DFT (r2SCAN) run on MgHg4Te5 in I-4 finished: atomic volume = 35.1 Å3/atom
DFT (r2SCAN) run on Sr3Sb2O8 in R-3m finished: atomic volume = 15.8 Å3/atom
r2SCAN+rVV10 run on orthorhombic Rb2Cu2SnTe4 in Fmm2 finished: atomic volume = 30.6 Å3/atom
r2SCAN+rVV10 run on tetragonal BaAu2S2 in I41/amd finished: atomic volume = 26.4 Å3/atom; vs measured: volume = 26.10 Å³/atom (293 K, diffraction)
HSEsol run on orthorhombic CsLuCdTe3 in Cmcm finished: atomic volume = 35.9 Å3/atom; vs measured: volume = 36.40 Å³/atom (293 K, diffraction)
DFT (r2SCAN) run on ZrTiB2 in Amm2 finished: atomic volume = 12.1 Å3/atom
DFT (r2SCAN) run on chalcopyrite cadmium tin diarsenide in I-42d finished: atomic volume = 28.4 Å3/atom
DFT (r2SCAN) run on cubic MgCd3O4 in P-43m finished: atomic volume = 15.0 Å3/atom
DFT (r2SCAN) run on MgZrBi in P4/nmm finished: atomic volume = 24.4 Å3/atom
DFT (r2SCAN) run on tetragonal Mn2CoB2 in P4/mbm finished: atomic volume = 9.1 Å3/atom
vdW-DF3-opt2 run on Na2AsSe2S in C2/m finished: atomic volume = 25.8 Å3/atom
r2SCAN+rVV10 run on tetragonal barium ditelluride in I4/mcm finished: atomic volume = 38.6 Å3/atom
DFT (r2SCAN) run on orthorhombic NaPt3Si2 in Imm2 finished: atomic volume = 16.5 Å3/atom
vdW-DF-cx run on orthorhombic Sr3Ir in Pnma finished: atomic volume = 33.7 Å3/atom
r2SCAN+rVV10 run on tetragonal Pt3TlAs in P4/nmm finished: atomic volume = 18.3 Å3/atom
r2SCANh run on GeSi7 in P-43m finished: atomic volume = 20.4 Å3/atom
B3LYP run on monoclinic Ba7NiTa16O48 in C2, no spin finished: atomic volume = 15.9 Å3/atom
r2SCAN+rVV10 run on orthorhombic Tl5Nb2S4Cl9 in Immm finished: atomic volume = 25.6 Å3/atom
DFT (r2SCAN) run on triclinic K24Ag7BiF48 in P-1 finished: atomic volume = 16.7 Å3/atom
revTPSS run on cubic Ti3AuN in Pm-3m finished: atomic volume = 13.8 Å3/atom
HSE06+D3 run on monoclinic Ag2ZnSiSe3S in Cm finished: atomic volume = 22.4 Å3/atom
DFT (r2SCAN) run on defect chalcopyrite mercury selenogallate in I-4 finished: atomic volume = 26.1 Å3/atom
DFT (r2SCAN) run on tetragonal Fe5Ga2Si in P4/mmm finished: atomic volume = 12.1 Å3/atom
DFT (r2SCAN) run on orthorhombic TbThNi2 in Amm2 finished: atomic volume = 20.6 Å3/atom
r2SCAN+D4 run on monoclinic LiYI4 in P2/m finished: atomic volume = 37.8 Å3/atom
r2SCAN+D4 run on ScSb24As7S48 in Cm finished: atomic volume = 24.2 Å3/atom
DFT (r2SCAN) run on tetragonal NiAu in P4/nmm finished: atomic volume = 14.1 Å3/atom
DFT (r2SCAN) run on cubic HfVF6 in Fm-3m finished: atomic volume = 16.8 Å3/atom; vs measured: volume = 16.25 Å³/atom (diffraction)
r2SCAN+rVV10 run on orthorhombic CsErZnTe3 in Cmcm finished: atomic volume = 35.2 Å3/atom; vs measured: volume = 35.01 Å³/atom (153 K, diffraction)
r2SCANh run on monoclinic Ca8Mg8SiO4(AsO4)7F8 in C2 finished: atomic volume = 12.0 Å3/atom
DFT (r2SCAN) run on TiRhSi in Pnma finished: atomic volume = 14.3 Å3/atom
r2SCAN+rVV10 run on tetragonal GeSi3 in P-4m2 finished: atomic volume = 20.6 Å3/atom